Computed values

BaTi₃O₆ in P4/mmm was studied in r2SCAN, where its D(E) averaged from about 0.2 eV below to about 0.2 eV above E_F equals 0.267 states/eV per atom, its DOS spin polarization near E_F equals 56.78 % and its maximum spin magnetic moment on a single atom equals 1.646 μ_B.
Within LDA, Mn3CoNi8 in P4/mmm (+1.12% shear strain between [001] and [100]) is found to have a D(E) averaged from about 0.4 eV below to about 0.4 eV above E_F of 1.199 states/eV per atom, a DOS spin polarization near E_F of 30.84 %, a maximum spin magnetic moment on a single atom of 2.694 μ_B, an elastic strain energy of 0.615 meV atom⁻¹ and a tangential stress of 1.760 GPa.
Within LDA, Ni3B in Pnma (at 12 GPa) is found to have a calculated bandgap energy of 0.00 eV. When Ni3B (Pnma) at ambient pressure is measured, the band gap is 0 eV (a metal, no gap).
Within GFN1-xTB (tight binding), 3C-SiC is found to have a V/N of 11.3 Å3/atom. In the lab, it shows a volume of 10.35 Å³/atom (diffraction).
Within PET-OMat-S (machine-learned potential), In₃Ga₃NAs₅ in Pm (+1.6% strain applied along the [001] axis) is found to have an elastic strain energy of 2.078 meV atom⁻¹ and a uniaxial stress (+ tensile, − compressive) of 1.708 GPa.
Within PBEsol, MgCd2ZnO4 in P3m1 (+2.4% biaxial strain in the (10-10) plane) is found to have a V/N of 14.2 Å3/atom.
GaScBN3 in P3m1 was studied in PBE, where its heat of formation equals -0.60 eV per atom.
anti-litharge CuI (+2% strain applied along the [110] axis) was studied in PET-OMAD-S+D3(BJ) (machine-learned potential) (remark: without LO-TO splitting), where its highest optical phonon frequency at Γ equals 176 1/cm. In the lab, unstrained CuI (zinc blende (gamma), F-43m) shows a highest zone-centre phonon of 133.3 cm⁻¹ (single crystal, 10 K, first-order Raman scattering).
Within PBE+D3(BJ), W3MoSe2Te6 in Pm (-0.5% biaxial strain in the (001) plane) is found to have a V/N of 23.5 Å3/atom.
Within B3LYP, Sc₂GaAlS₆ in R3 (-2% strain applied along the [0001] axis) is found to have a calculated bandgap energy of 2.76 eV.
ordered Ge₀.₇₅Si₀.₂₅O₂ in R3̄ ((0001)-plane biaxial strain: +2.4%, cell clamped out of plane) was studied in PBEsol (remark: doubtful), where its static dielectric constant ε_0 equals 22.1.
Within WC, fcc Ni is found to have a net magnetic moment μ of 0.64 μB/atom. Experiment gives it a saturation moment per atom of 0.6 μB (fcc).